Simulation summary

Within DFT-r2SCAN, In2Bi3Sb (space group P-6m2) (-1.5% uniaxial strain along [0001]) (remark: doubtful: the k-mesh, or the interpolation on it, may be too coarse) is found to have a cell parameter a of 5.717 angstrom, a unit-cell edge length c of 6.407 angstrom, a ρ of 8.959 g cm⁻³, an average nearest-neighbor distance ⟨dNN⟩ of 3.193 angstrom, a shortest Bi–neighbor distance in the first coordination shell of 3.203 angstrom and a maximum distance from Bi to its first-shell neighbors of 3.676 angstrom.

Nb3Cr3Ge2 (space group R32) was studied in DFT-r2SCAN, where its average DOS within approximately ±0.2 eV of the Fermi level equals 0.487 states/eV per atom.

As measured, unstrained C14H4S12 (P-1) has a volume of 15.67 Å³/atom (292 K, diffraction). C14H4S12 (space group P-1) (biaxially strained by -3% in the (001) plane) was studied in r²SCAN+D3(BJ), where its volume per atom equals 15 Å^3/atom.

Within DFT-HSE06, LiBeP (space group P6_3/mmc) is found to have a calculated lowest direct band-gap energy E_dir of 2.710 eV.

PdCu4 (space group P4_2/m) (+2.4% equibiaxial strain in (001), other strain components zero) was studied in MEAM (force field), where its energy relative to the unstrained structure equals 13.25 meV atom⁻¹ and its mean in-plane stress σ∥ (positive = tensile) equals 6.894 GPa.

Ca2PtRhSi2 (space group P2_1/m) was studied in rSCAN, where its average DOS within approximately ±0.4 eV of the Fermi level equals 0.525 states/eV per atom.

Within DFT-PBEsol, U2Ru2Ga (space group P4/mbm) (remark: without LO-TO splitting) is found to have a highest-frequency Γ mode without LO–TO splitting of 182 cm^-1.

Ag6SbPTe6 (space group R3m) was studied in DFT-r2SCAN, where its volume per atom equals 29 Å^3/atom.